DFT results

With r2SCAN+D3(BJ), we obtain for tetragonal Ca$_3$Fe$_2$O$_5$Br$_2$ (I4/mmm, no. 139) ((001) in-plane biaxial strain of -4.5%) a (001) out-of-plane strain of 4.914 %.

Calculations on monoclinic CdHgS$_2$ (P2$_1$/m, no. 11) with rev-vdW-DF2 yield a computed electronic band gap of 0.57 eV.

With SevenNet-l3i5 (machine-learned potential), we obtain for Ca4RhAl3 (Pmm2) (remark: without LO-TO splitting) a highest phonon wavenumber at q = 0 (without LO–TO splitting) of 324 cm-1.

Calculations on rhombohedral PbHfS$_3$ (R$\bar{3}$, no. 148) with MACE-MPA-0 (machine-learned potential) yield an E$_{form}$ of -1.13 eV/atom.

Calculations on W2ReS3Se3 (#8) with r2SCAN+D3(BJ)+SOC yield an electronic DOS in a window of about ±0.2 eV centered on the Fermi energy of 0.470 states/eV per atom.

Calculations on trigonal W$_2$VS$_5$Te (P3m1, no. 156) with HSE06+D3(BJ) yield a net magnetization of 0.11 μB/atom.

Calculations on FeCoPd4Cu10 (C2/m) with r2SCAN meta-GGA yield a cell volume per atom of 12.6 Å³ per atom.

With r2SCAN meta-GGA, we obtain for trigonal SrZrTeO$_6$ (P312, no. 149) (at 3 GPa) an onset energy of strong light absorption (abs. coeff. 10/μm) of 4.707 eV, a reflectivity R(λ = 589 nm) of 10.08 %, an optical constant n at 589 nm of 1.930, an extinction coefficient at 589 nm of 0.000, an optical constant n at 193 nm of 2.129 and an extinction coefficient at 193 nm of 0.441.

Calculations on cubic ZnTiF$_6$ (Fm$\bar{3}$m, no. 225) with G0W0+BSE yield an E$_B$ of the lowest-lying direct exciton of 2.892 eV, an E$_X$ (lowest bright state) of 6.454 eV and a BSE refractive index at 589 nm of 1.542.

With PET-MAD-S 1.6 (machine-learned potential), we obtain for orthorhombic BaGa$_2$Se$_4$ (Cccm, no. 66) ((010) in-plane biaxial strain of +2.25%) a cell volume per atom of 30.2 Å³ per atom.

With r2SCAN+D3(BJ), we obtain for trigonal Sn$_3$S$_2$Se$_4$ (P$\bar{3}$m1, no. 164) (P$\bar{3}$m1 site ordering, fraction of unlike pairs = 33%) a computed E$_g$^dir of 1.239 eV.

Calculations on rutile MgF$_2$ ((001) in-plane biaxial strain of -2%) with GW (G0W0 from PBE) yield a computed E$_g$^dir of 11.67 eV. When unstrained MgF2 (P42/mnm) is measured, the optical gap is 11.8 eV (single crystal).

Calculations on beta-HgS (F-43m) with MS2 yield an E$_{form}$ of -0.17 eV/atom. As measured, HgS (F-43m) has a formation enthalpy of -53.6 kJ/mol, or -0.278 eV/atom (metacinnabar, 298.15 K).

With DFT (PBEsol), we obtain for monoclinic KPbCoH$_6$ (Cm, no. 8) an E$_{form}$ of -0.07 eV/atom.

Calculations on cubic IrPd$_3$ (Pm$\bar{3}$m, no. 221) with PET-OMat-S (machine-learned potential) yield a polycrystalline longitudinal sound velocity of 4.506 km s⁻¹, an aggregate shear-wave velocity V$_S$ of 2.261 km s⁻¹ and a Debye temperature derived from elastic moduli of 306.2 K.

Calculations on monoclinic Pb$_2$SiGe$_2$ (Cm, no. 8) with PET-MAD-S 1.6 (machine-learned potential) yield a cell volume per atom of 28.9 Å³ per atom.

With DFT (PBEsol), we obtain for monoclinic TiSe$_2$ (C2/m, no. 12) a cell volume per atom of 24.3 Å³ per atom. Experiment gives TiSe2 (P-3m1) a volume of 21.80 Å³/atom (diffraction).

With DFT (PBEsol), we obtain for monoclinic WTa$_2$Al$_8$ (C2/m, no. 12) (-3% axial strain along [001] at fixed cross-section) a computed electronic band gap of 0.00 eV.

With DFT (PBEsol), we obtain for tetragonal Cu$_2$SnAs$_2$ (I$\bar{4}$2d, no. 122) (at the lattice parameters of Cu$_2$GeAs$_2$) a computed electronic band gap of 0.00 eV.

Calculations on tetragonal FeCo$_9$Zn$_2$ (P4/mmm, no. 123) with PET-OMat-S (machine-learned potential) yield an elastic constant C$_{44}$ of 100.2 GPa, a Poisson's ratio ν$_H$ in the Hill approximation of 0.320, a polycrystalline longitudinal sound velocity of 5.329 km s⁻¹, an aggregate shear-wave velocity V$_S$ of 2.743 km s⁻¹ and a Debye temperature derived from elastic moduli of 407.0 K.

Calculations on rhombohedral NiFe$_2$TiO$_6$ (R3, no. 146) with r2SCAN meta-GGA (remark: doubtful) yield a cell volume per atom of 10.1 Å³ per atom.

With mBEEF, we obtain for cubic CoCu$_4$In (F$\bar{4}$3m, no. 216) (remark: doubtful: the cells may be in different spin or electronic states, so their differences needn't come from the stated change) an electronic DOS in a window of about ±0.2 eV centered on the Fermi energy of 1.011 states/eV per atom, a spin polarization near the Fermi level of -61.63 % and a largest on-site spin moment of 1.814 μ_B.

With HSE06 hybrid DFT, we obtain for cubic KBaP (F$\bar{4}$3m, no. 216) ((110) in-plane biaxial strain of +2.4%, no out-of-plane cell relaxation) (remark: doubtful) an orientationally averaged effective hole mass (harmonic average) of 1.328 m₀.

Calculations on monoclinic HgInPb (C2/m, no. 12) with WC yield an electronic DOS in a window of about ±0.2 eV centered on the Fermi energy of 0.450 states/eV per atom.